[r2SCAN meta-GGA] ScHfIrAg [F-43m, no. 216], on the lattice of ScHfIrRh: density of states within about 0.2 eV of the Fermi energy = 0.677 states/eV per atom, Fermi-surface average of v_F = 4.181 10⁵ m/s, Drude ħω_p (rms average over x, y and z) = 4.540 eV, direction-averaged ρλ = 10.73 10⁻¹⁶ Ω m²
[r2SCAN meta-GGA] In2Al [P4/mmm, no. 123]: density of states within about 0.2 eV of the Fermi energy = 0.429 states/eV per atom, Drude ħω_p (rms average over x, y and z) = 9.312 eV, in-plane Drude plasma frequency = 9.138 eV, c-axis Drude plasma frequency = 9.652 eV, direction-averaged ρλ = 8.318 10⁻¹⁶ Ω m², product of resistivity and electron mean free path in the ab plane = 8.566 10⁻¹⁶ Ω m²
[HSE06 hybrid DFT] In2Ga2N3As [Pmm2], on the lattice of In2Al2N3As (remark: without LO-TO splitting): highest Γ-point phonon frequency = 596 1/cm
[DFT (PBEsol)] PtNiSi2 [Pmc21, no. 26]: calculated band gap = 0.0 eV
[DFT-LDA] BaCuAgVS4 [C2, no. 5]: magnetic moment per atom = 0.1 μB per atom
[r²SCAN+D3(BJ)-ATM] AgLiSn2Br6 [R3, no. 146]: orientationally averaged effective hole mass (harmonic average) = 2.771 m0
[PET-OMAD-S (machine-learned potential)] CoSi2 [I4/mcm], at 6 GPa: volume = 11 Å^3/atom [measured: CoSi2 (Fm-3m) at ambient pressure: volume 12.87 Å³/atom (diffraction)]
[r2SCAN meta-GGA] Hf3ZrS8 [P2/m]: volume = 22 Å^3/atom
[DFT (PBEsol)] Mo2SnS6 [P-3m1, no. 164], on the lattice of Hf2SnS6: density of states within about 0.2 eV of the Fermi energy = 0.613 states/eV per atom, maximum local spin moment = 0.000 μB
[MACE-MPA-0 (machine-learned potential)] NaMgCuSe2 [P2/c, no. 13]: G_H = 7.39 GPa, VRH Young's modulus = 19.53 GPa, ν_H = 0.321, longitudinal wave velocity of the polycrystalline aggregate = 2.786 km s⁻¹, speed of sound (shear waves, polycrystal) = 1.432 km s⁻¹, Debye temperature derived from elastic moduli = 163.8 K
[HSE06 hybrid DFT] TiNbMoCu [F-43m, no. 216], -1% biaxial strain in the (001) plane: density of states within about 0.2 eV of the Fermi energy = 0.754 states/eV per atom, Fermi-surface average of v_F = 4.134 10⁵ m/s, strain-induced change in total energy = 1.516 meV/atom, mean in-plane stress (negative in compression) = -1.829 GPa
[SevenNet-l3i5 (machine-learned potential)] Y2In [P63/mmc, no. 194]: lowest zone-center optical phonon frequency (negative if imaginary) = 34.03 1/cm
[optB88-vdW] Rb2SBr4 [I4/mmm, no. 139]: lowest zone-center optical phonon frequency (negative if imaginary) = 20.33 1/cm
[DFT (PBEsol)] WRh3 [P63/mmc, no. 194]: lowest zone-center optical phonon frequency (negative if imaginary) = 110.9 1/cm
[PET-OMAD-S (machine-learned potential)] SnZn3Se2Te2 [Amm2, no. 38]: lowest zone-center optical phonon frequency (negative if imaginary) = 33.58 1/cm
[r2SCAN meta-GGA] BeMgSi2As4 [I-42m, no. 121]: orientationally averaged effective hole mass (harmonic average) = 0.252 m0
[DFT (PBEsol)] YNbS4 [C2/c, no. 15]: compression modulus = 81 GPa
[DFT (PBEsol)] CoPdSi2 [Pmc21, no. 26]: density of states within about 0.2 eV of the Fermi energy = 0.277 states/eV per atom, G_H = 80.33 GPa, VRH Young's modulus = 211.1 GPa, ν_H = 0.314, longitudinal wave velocity of the polycrystalline aggregate = 6.435 km s⁻¹, speed of sound (shear waves, polycrystal) = 3.353 km s⁻¹
[MACE-MPA-0 (machine-learned potential)] Pb4CdS3Se2 [I4mm, no. 107]: lowest zone-center optical phonon frequency (negative if imaginary) = -30.26 1/cm
[r2SCAN meta-GGA] Ti6GaSi [Pm-3, no. 200]: ΔE_f = -0.4 eV atom⁻¹
[SevenNet-0 (machine-learned potential)] K5H4F [R-3m, no. 166], +3.6% shear strain between [0001] and [11-20]: lowest zone-center optical phonon frequency (negative if imaginary) = 44.47 1/cm
[PBEsol+D3] AgGaSeTe [Cc] (remark: doubtful: this method may have relaxed the cell to another structure than the given one): orientationally averaged effective hole mass (harmonic average) = 0.115 m0
[SOGGA] Ti2Zr2BiSb [Cmcm, no. 63]: volume = 21 Å^3/atom
[MS2] YIr2B2C [I4/mmm, no. 139]: volume = 12 Å^3/atom
[r2SCAN meta-GGA] HgAlGaSe2 [C2/m, no. 12]: mean clamped-ion dielectric constant = 6.359, direction-averaged n(0) = 2.522
[rVV10] hexagonal GaTe [P63/mmc, no. 194], +5.4% shear strain between [11-20] and [1-100]: calculated band gap = 0.0 eV [measured: GaTe (P63/mmc): smallest direct gap 1.45 eV (film, optical transmission)]
[DFT (PBEsol)] PtTiCuAl3 [Pmm2, no. 25]: room-temperature resistivity = 26 μΩ cm
[DFT (PBEsol)] YSc2In3 [P4/mmm]: density of states within about 0.2 eV of the Fermi energy = 0.571 states/eV per atom, G_H = 24.07 GPa, VRH Young's modulus = 64.75 GPa, elastic constant C11 = 75.19 GPa, elastic constant C12 = 68.47 GPa, elastic constant C13 = 64.16 GPa
[r²SCAN+D3(BJ)] VNO2F6 [Cmmm, no. 65], at 4 GPa (remark: doubtful): unit cell dimension b = 6.231 Å, shortest N nearest-neighbour distance = 1.113 Å, distance from N to its farthest first-shell neighbor = 1.113 Å, relative volume change = -11.94 %
[DFT (PBEsol)] ReRh2 [Cmcm], +1% biaxial strain in the (010) plane: lowest zone-center optical phonon frequency (negative if imaginary) = 104.5 1/cm
[HSE06 hybrid DFT] CsPbBr3 [Cmcm, no. 63], +1.2% biaxial strain in the (010) plane: calculated E_g (direct) = 3.635 eV
[r2SCAN meta-GGA] CsTiO6Cl [P312, no. 149] (remark: without LO-TO splitting): highest Γ-point phonon frequency = 768 1/cm